DFT results

HSE06@PBE predicts that ordered In0.75Ga0.25Te0.25Se0.75 (space group P3m1) (pressurized to 0.5 GPa) has a calculated energy gap of 0.7 eV.
PET-OMat-S (machine-learned potential) predicts that Co2AgCu (space group P2/m) (biaxially strained by +0.75% in the (001) plane) has a ΔE vs. the undeformed cell of 1.458 meV/atom and a mean in-plane normal stress in the tension-positive convention of 2.362 GPa.
PET-OMat-S (machine-learned potential) gives Si8C7Ge (space group Pm) a G_VRH of 144.2 GPa and a VRH Young's modulus of 340.2 GPa.
PBE predicts that MgMn3Se4 (space group P-4m2) has a maximum local spin moment of 3.958 μ_B.
LAK gives YGaAl2N4 (space group C2/m) (+1% axial strain in the [100] direction) (remark: doubtful: the cells may differ in a second way, such as a distortion that only some of them made, so their differences needn't come from the stated change) a hole conductivity effective mass (directional harmonic mean) of 0.494 m0, a ΔE vs. the undeformed cell of 7.326 meV/atom and a σ (uniaxial, tension positive) of 2.381 GPa.
PBEsol predicts that WIrO6 (space group P4/mmm) (+2.4% axial strain in the [001] direction) has a calculated energy gap of 0.0 eV.
LDA predicts that VSn2S6 (space group P-3m1) (pressurized to 3 GPa) has a net magnetization of 0.1 μB per atom.
PBE predicts that Ti2CSi (space group Pmmn) (pressurized to 3 GPa) has a DOS near EF (about ±0.2 eV) of 0.380 states/eV per atom.
SevenNet-l3i5 (machine-learned potential) gives ordered CdMnSe0.5Te1.5 (space group P3m1) a bulk modulus of 48 GPa.
PBE gives LaCuOSe (space group P4/nmm) (cell parameters taken from LaCuOTe) (remark: doubtful) an average high-frequency dielectric constant of 8.450 and an orientationally averaged refractive index in the long-wavelength limit of 2.907.
GW (G0W0@PBE) gives Mg2OsH6 (space group Fm-3m) (biaxially strained by +3% in the (111) plane, cell otherwise fixed) a calculated minimum vertical band gap of 4.540 eV.
PET-OMAD-S (machine-learned potential) predicts that Pt6AgZn (space group P4/mmm) (-1% uniaxial strain along [100]) has a ΔE vs. the undeformed cell of 0.517 meV/atom and a σ (uniaxial, tension positive) of -1.103 GPa.
r²SCAN gives zinc-blende GaSb (space group F-43m) a volume of 29 Å^3/atom.
SevenNet-0 (machine-learned potential) gives ceria (CeO2) (space group Fm-3m) (biaxially strained by -2% in the (111) plane) a volume of 13 Å^3/atom. In the lab, unstrained CeO2 (Fm-3m) shows a volume of 13.20 Å³/atom (diffraction).
PBEsol gives a sheet of ZrTiS2Se2 (+1% uniaxial strain along a shortest lattice vector) an a of 3.585 angstrom, a unit-cell parameter b of 6.137 angstrom, a mean distance to the closest neighbouring atom of 2.486 angstrom, a z_max − z_min of the atomic positions of 3.036 angstrom, a shortest S–neighbor distance in the first coordination shell of 2.422 angstrom and a longest S bond length in the first coordination shell of 2.512 angstrom.
rev-vdW-DF2 gives ordered W0.5Mo0.5Te2 (space group P-6m2) (biaxially strained by -0.8% in the (0001) plane) a ΔE vs. the undeformed cell of 1.702 meV/atom and a mean in-plane normal stress in the tension-positive convention of -1.224 GPa.